Computed values

Calculations on rock salt TiN (uniaxially strained by +1% along [001]) with SevenNet-l3i5 (machine-learned potential) (remark: without LO-TO splitting) yield a highest Γ-point phonon frequency of 491 cm-1.

With MACE-MPA-0 (machine-learned potential), we obtain for Ge4 Pb1 Si3 (space group P3m1, #156) ((0001) in-plane biaxial strain of -4.5%) a strain energy of 34.39 meV atom⁻¹ and a mean in-plane stress σ∥ (positive = tensile) of -5.052 GPa.

With PET-MAD-S 1.6 (machine-learned potential), we obtain for As1 Ga1 (space group Fm3̄m, #225) (in the unit cell of InAs) a longitudinal sound speed in the polycrystalline material of 3.035 km/s, a polycrystalline transverse sound velocity of 1.826 km/s and a Debye temperature (elastic) of 211.4 K. As measured, unstrained As1 Ga1 (F-43m) has a longitudinal speed of sound of 5150 m/s, a transverse speed of sound of 3.35 km/s (300 K) and a Debye temperature of 344 K (0 K).

With PBE+D3(BJ), we obtain for O1 Zn1 (space group P4/nmm, #129) a ρ of 5.024 g/cm3, an average nearest-neighbor distance of 2.010 Å, a unit-cell parameter a of 3.976 Å, a c-axis lattice parameter of 3.402 Å and a mean Zn-site bond distance (CN = 4) of 2.010 Å. Experimentally, O1 Zn1 (zincite, P63mc) has a density of 5.606 g/cm³.

With SCAN, we obtain for a sheet of SnGeSe4 an E_vac − E_CBM of 5.55 eV.

With PET-OMat-S (machine-learned potential), we obtain for H3 Mg3 N1 (space group Pm3̄m, #221) a lowest optical-branch frequency at the BZ center (negative for an imaginary mode) of 178.3 cm-1.

Calculations on ordered In₀.₅Al₀.₅P (space group P3m1, #156) (in the unit cell of InAlAs₂) with LDA yield a theoretical electronic band gap of 0.99 eV. When In0.5Al0.5P (zincblende random alloy, F-43m) is measured, the smallest direct gap is 2.6 eV (film, low-temperature optical absorption).

With HSE06, we obtain for Hf2ZrVO8 (space group Cmmm) (-3.6% biaxial strain in the (001) plane, other dimensions held) a largest local magnetic moment (spin contribution) of 0.973 μ_B.

With PBE, we obtain for antifluorite Na₂Se (space group Fm3̄m, #225) a static εr of 7.3.

Calculations on chalcopyrite CuGaSe2 (space group I-42d) (+1% uniaxial strain along [001]) with PBEsol+D3(BJ) yield a lowest optical-branch frequency at the BZ center (negative for an imaginary mode) of 55.52 cm-1.

Calculations on F6 Rb1 Sb1 (space group R3̄, #148) (+2.4% biaxial strain in (101̄0), no Poisson relaxation) with GW (G0W0 from PBEsol) yield a theoretical electronic band gap of 9.50 eV.

Calculations on Cr1 O9 W2 (space group P3̄m1, #164) with PBEsol yield a V/N of 13.0 Å3/atom.

Calculations on a freestanding sheet of Ge3 S2 Se4 with HSE06 yield a theoretical smallest direct gap of 0.560 eV.

Calculations on O6 S1 W1 (space group P4/mmm, #123) with PBE yield a D(E) averaged from about 0.2 eV below to about 0.2 eV above EF of 0.481 states/eV per atom.

Calculations on InGa5NSb5 (space group Pmm2) with optB88-vdW yield a D(E) averaged from about 0.4 eV below to about 0.4 eV above EF of 0.170 states/eV per atom.

Calculations on beta′-AuZn with r2SCAN+rVV10 yield a V/N of 15.5 Å3/atom. In experiments on it, the volume is 16.23 Å³/atom (diffraction).

With WC, we obtain for O5 Ta2 (space group I4/mmm, #139) (external pressure of 2 GPa) a theoretical smallest direct gap of 1.648 eV. Experimentally, O5 Ta2 (Amm2) at ambient pressure has a band gap of 4.0 eV (powder, diffuse reflectance).

With PBE+D3(BJ), we obtain for SnAsBr (space group P3m1) a theoretical smallest direct gap of 0.899 eV.

Calculations on Al2 Co1 Ta1 (space group I4̄m2, #119) with MACE-MPA-0 (machine-learned potential) yield a Hill-averaged shear modulus GH of 45.93 GPa, a polycrystalline Young's modulus (Hill) of 126.1 GPa, an elastic tensor component C11 of 213.7 GPa, an elastic tensor component C12 of 184.6 GPa, an elastic tensor component C13 of 135.1 GPa and an elastic tensor component C33 of 182.6 GPa.

Calculations on Mg3 Si2 Y1 (space group P6/mmm, #191) (external pressure of 1 GPa) with PBEsol yield a unit-cell parameter a of 5.677 Å, a c-axis lattice parameter of 4.270 Å, a ρ of 3.038 g/cm3, an average nearest-neighbor distance of 2.789 Å, a min. Mg–1NN distance of 2.691 Å and a longest Mg bond length in the first coordination shell of 2.838 Å.

With PBE, we obtain for Ni1 Si4 Zr3 (space group Pm, #6) a D(E) averaged from about 0.2 eV below to about 0.2 eV above EF of 0.517 states/eV per atom.

Calculations on MgAlCH (space group P4/mmm, #123) with RPBE yield an E_f of 0.14 eV/atom.

With PBEsol, we obtain for Co4 Mo1 Ti1 (space group F4̄3m, #216) a V/N of 11.6 Å3/atom.

With B3LYP, we obtain for La2YLuO6 (space group Pm) a theoretical electronic band gap of 5.56 eV.